{"formula": "BiLiRb2F6", "sg": "Fm-3m", "xc": "DFT (r2SCAN)", "formation energy from the elements [eV atom⁻¹]": -2.9}
{"formula": "HfIrSb", "sg": "P4/nmm", "xc": "DFT (r2SCAN)", "density [g/cm³]": 12.35, "average distance from each atom to its closest neighbor [angstrom]": 2.756}
{"formula": "Al3Rh5", "sg": "Cmmm", "xc": "PET-MAD-S 1.6 (machine-learned potential)", "average volume per atom [Å³/atom]": 14}
{"formula": "CS2 (carbon disulfide)", "sg": "P63/mmc", "xc": "PET-OMAD-S (machine-learned potential)", "remark": "doubtful: it includes the strain energy of another functional's geometry", "energy per atom referenced to the Cmce structure [meV atom⁻¹]": 1248}
{"formula": "cubic Laves phase Ni2Y", "xc": "hybrid DFT (HSE06)", "average volume per atom [Å³/atom]": 15, "observed": "volume = 15.04 Å³/atom (diffraction)"}
{"formula": "MgY2Ag", "sg": "P4/mmm", "xc": "PET-OMat-S (machine-learned potential)", "VRH shear modulus G [GPa]": 24.65, "Young's modulus (Voigt–Reuss–Hill average) [GPa]": 63.41, "single-crystal elastic constant C11 [GPa]": 77.45, "single-crystal elastic constant C12 [GPa]": 41.34, "single-crystal elastic constant C13 [GPa]": 38.89, "single-crystal elastic constant C33 [GPa]": 58.06}
{"formula": "Pb4Cd2I11Br", "sg": "Pm", "xc": "r2SCAN+rVV10", "hole effective mass (harmonic mean over directions) [m0]": 1.223, "VRH shear modulus G [GPa]": 7.27, "Young's modulus (Voigt–Reuss–Hill average) [GPa]": 18.89, "Poisson's ratio νH in the Hill approximation": 0.300}
{"formula": "Cs3TeO4F", "sg": "I4/mcm", "xc": "DFT-PBEsol", "incompressibility [GPa]": 23}
{"formula": "Ag4Au3Sr2", "sg": "Fmmm", "case": "ε_[001] = +1.5%, uniaxial", "xc": "SCAN+rVV10", "density of electronic states g(E) within roughly 0.2 eV on either side of the Fermi level [states/eV per atom]": 0.328}
{"formula": "CdI3", "sg": "C2", "case": "biaxial ε∥ = +1.6%, (100) plane", "xc": "DFT (r2SCAN)", "calculated smallest valence-to-conduction band gap at the same k-point [eV]": 2.274}
{"formula": "MnMg4STe4", "sg": "I-4", "xc": "LAK", "magnetization M [Bohr magnetons per atom]": 0.5}
{"formula": "Ti5ZrS8", "sg": "Cmmm", "xc": "OFR2", "density of electronic states g(E) within roughly 0.4 eV on either side of the Fermi level [states/eV per atom]": 0.704}
{"formula": "HfCu", "sg": "Pm-3m", "xc": "DFT-PBEsol", "density of electronic states g(E) within roughly 0.2 eV on either side of the Fermi level [states/eV per atom]": 1.441, "avg. Fermi velocity vF [10⁵ m/s]": 2.593, "spin polarization around the Fermi energy [%]": 1.24, "highest spin magnetic moment among all atomic sites [μB]": 0.067, "VRH shear modulus G [GPa]": 29.40, "Young's modulus (Voigt–Reuss–Hill average) [GPa]": 82.51}
{"formula": "SrRaSTe", "sg": "R3m", "xc": "DFT-PBEsol", "ΘD (elastic) [K]": 199.2}
{"formula": "AuAgNa2Te2", "sg": "Ama2", "xc": "PET-OMat-S (machine-learned potential)", "average volume per atom [Å³/atom]": 28}
{"formula": "ZnKP", "sg": "P-6m2", "xc": "DFT (r2SCAN)", "formation energy from the elements [eV atom⁻¹]": -0.6}
{"formula": "Hf2N (dihafnium nitride)", "sg": "P42/mnm", "xc": "rev-vdW-DF2", "formation energy from the elements [eV atom⁻¹]": -1.4}
{"formula": "Zr2Pd2InBi", "sg": "I-42d", "xc": "DFT (r2SCAN)", "calculated band gap Eg [eV]": 0.5}
{"formula": "Ag8Ge", "sg": "I4/mmm", "xc": "DFT-PBEsol", "formation energy from the elements [eV atom⁻¹]": 0.0}
{"formula": "Mn3Ge", "sg": "P63/mmc", "case": "uniaxial strain ∥ [1-100]: +2.4%, transverse dimensions constant", "xc": "PBEsol+DMFT", "maximum dynamically screened moment of a d shell in the paramagnetic state [μB]": 1.756, "maximum instantaneous local moment of a d shell [μB]": 2.540}
{"formula": "NiBeZn2S4", "sg": "I-42m", "xc": "DFT (r2SCAN)", "formation energy from the elements [eV atom⁻¹]": -0.8}
{"formula": "Cu7Ag", "sg": "P2/m", "xc": "EAM (force field)", "VRH shear modulus G [GPa]": 21.63, "Young's modulus (Voigt–Reuss–Hill average) [GPa]": 60.57, "Poisson's ratio νH in the Hill approximation": 0.400, "longitudinal sound speed in the polycrystalline material [km/s]": 3.797, "speed of sound (shear waves, polycrystal) [km/s]": 1.551, "ΘD (elastic) [K]": 223.7}
{"formula": "PdRuTi4", "sg": "P4/mmm", "xc": "SCAN", "remark": "doubtful: it includes the strain energy of another functional's geometry", "formation energy from the elements [eV atom⁻¹]": -0.6}
{"formula": "MoSn2S4Se2", "sg": "C2/m", "case": "-2% biaxial strain in the (001) plane", "xc": "r2SCAN+rVV10", "a-axis lattice constant [angstrom]": 19.09, "unit cell dimension b [angstrom]": 3.523, "lattice constant c [angstrom]": 6.014, "density [g/cm³]": 5.087, "average distance from each atom to its closest neighbor [angstrom]": 2.522, "shortest bond length from Se to its first coordination sphere [angstrom]": 2.586}